Calculated properties

Compound & Space group & System & observed & Method & Result \\
\hline
Ba$_2$NH (barium nitride hydride) & R$\bar{3}$m, no. 166 & - & a = 4.026, c = 20.493 Å (293 K, diffraction) & DFT-PBEsol & theoretical density 5.179 g cm⁻³; nearest-neighbor distance averaged over all atoms 2.798 Å; a-axis length 3.968 Å; c 20.44 Å; Ba-site bond length averaged over the 6 nearest neighbours 2.859 Å \\
TiAl3-type NbGa$_3$ & - & - & a = 3.79, c = 8.731 Å (D022) & DFT-PBEsol & theoretical density 8.119 g cm⁻³; nearest-neighbor distance averaged over all atoms 2.668 Å; a-axis length 3.774 Å; c 8.677 Å; Nb-site bond length averaged over the 12 nearest neighbours 2.806 Å \\
Heusler LuPd$_2$Pb & - & - & a = 6.73 Å (powder X-ray diffraction) & DFT-PBEsol & theoretical density 13.04 g cm⁻³; nearest-neighbor distance averaged over all atoms 2.909 Å; a-axis length 6.717 Å; Pb-site bond length averaged over the 8 nearest neighbours 2.909 Å \\
CsCl-type RuGa & - & -1% biaxial strain in the (110) plane & - & DFT-PBEsol & theoretical density 10.74 g cm⁻³; nearest-neighbor distance averaged over all atoms 2.563 Å; minimum distance from Ga to its nearest neighbors 2.563 Å; first-shell Ga bond distance (max.) 2.595 Å; relative change in the (110) interplanar spacing 0.818 % \\
Ni$_3$Ti$_2$S$_2$ & R$\bar{3}$m, no. 166 & - & - & DFT-PBEsol & theoretical density 6.119 g cm⁻³; nearest-neighbor distance averaged over all atoms 2.286 Å; a-axis length 5.020 Å; c 12.53 Å; mean radius of the first coordination shell around the titanium site 2.528 Å \\
B2 cobalt aluminide & - & - & density = 6.04 g/cm³ (given as specific gravity), a = 2.88 Å (β, B2, CsCl type, phase in Co-Al-W alloys) & DFT-PBEsol & theoretical density 6.345 g cm⁻³; nearest-neighbor distance averaged over all atoms 2.444 Å; a-axis length 2.822 Å; Co-site bond length averaged over the 8 nearest neighbours 2.444 Å \\
Ru$_4$Ti$_3$Al & Im$\bar{3}$m, no. 229 & - & - & DFT (r2SCAN) & theoretical density 8.453 g cm⁻³; nearest-neighbor distance averaged over all atoms 2.637 Å; a-axis length 6.090 Å; average distance d$_{avg}$ from Al to the 8 nearest atoms 2.637 Å; average distance d$_{avg}$ from Ti to the 8 nearest atoms 2.637 Å \\
HgCdSeTe & Pmm2 & - & - & DFT-PBEsol & theoretical density 6.856 g cm⁻³; nearest-neighbor distance averaged over all atoms 2.702 Å; a-axis length 4.473 Å; lattice parameter b 4.475 Å; c 6.287 Å; Hg-site bond length averaged over the 4 nearest neighbours 2.742 Å \\
AlB3As4 & P-43m & - & - & DFT-PBEsol & theoretical density 4.689 g cm⁻³; nearest-neighbor distance averaged over all atoms 2.157 Å; a-axis length 5.029 Å; average distance d$_{avg}$ from Al to the 4 nearest atoms 2.323 Å; average distance d$_{avg}$ from B to the 4 nearest atoms 2.133 Å \\
Al$_3$N$_2$P & P3m1, no. 156 & - & - & DFT-PBEsol & theoretical density 2.936 g cm⁻³; nearest-neighbor distance averaged over all atoms 1.968 Å; a-axis length 3.294 Å; c 8.424 Å; mean radius of the first coordination shell around the aluminum site 1.960 Å \\
sphalerite-type cadmium telluride & - & -3% uniaxial strain along [001] & unstrained CdTe (F-43m): density = 5.86 g/cm³ (300 K) & DFT-PBEsol & theoretical density 5.835 g cm⁻³; nearest-neighbor distance averaged over all atoms 2.811 Å; minimum distance from Cd to its nearest neighbors 2.811 Å; first-shell Cd bond distance (max.) 2.811 Å; avg. transverse strain ε$_T$ 1.238 % \\
ordered Cd$_{0.5}$Hg$_{0.5}$Se & P$\bar{4}$m2, no. 115 & - & - & DFT-PBEsol & theoretical density 6.828 g cm⁻³; nearest-neighbor distance averaged over all atoms 2.644 Å; a-axis length 4.331 Å; c 6.105 Å; Hg-site bond length averaged over the 4 nearest neighbours 2.659 Å \\